Simulation summary

compound; space group; system; method; remark; result; expt.
Au2O2Se; I4/mmm; -; LDA; -; lowest q = 0 optical phonon frequency ν_opt (minus sign if imaginary) -228.0 1/cm; -
As2S2Te; I4_1md; -; LDA; doubtful: it relaxed to a cell whose proportions differ from the given one's by over 8%; electron band mass 0.28 m0; -
4H-silicon carbide; P6_3mc; (0001) biaxial strain, ε = -1.2%; GFN1-xTB (tight binding); -; average volume per atom 11.1 Å³ per atom; unstrained SiC (27-layer polytype, R3m): volume 10.34 Å³/atom (diffraction)
molybdenum trioxide (MoO3); -; 2D form; vdW-DF; -; CBM depth below vacuum 6.59 eV; -